DFT results

AlBePTe (R3m) by HSE06+D3 → mean atomic volume 21 Å^3/atom
Ca4O9V2 (P21/c) by r²SCAN+U → mean atomic volume 14 Å^3/atom
S2SbSc4 (Cmcm) by r2SCAN → mean atomic volume 20 Å^3/atom
La4GeSe3 (I4/mmm) by r2SCAN → mean atomic volume 29 Å^3/atom
Bi3C4Ti7 (Immm) by PBEsol → mean atomic volume 16 Å^3/atom
Gd3H2C3O11 (P3) by HSE06 → mean atomic volume 11 Å^3/atom
InGa2N3 (Cmc21) by HSE06 → mean atomic volume 13 Å^3/atom
GeO3Ra (P63/mmc) by r2SCAN → mean atomic volume 15 Å^3/atom
ClF3SnZn (R3m) by r²SCAN+rVV10 → mean atomic volume 22 Å^3/atom
vanadium dioxide(B) by r2SCAN → mean atomic volume 11 Å^3/atom [expt.: volume = 11.42 Å³/atom (diffraction)]
Bi2GeS4 (R-3m) by HSE06+D3 → mean atomic volume 23 Å^3/atom
O20S3Te6 (Pm) by r²SCAN+D4 → mean atomic volume 15 Å^3/atom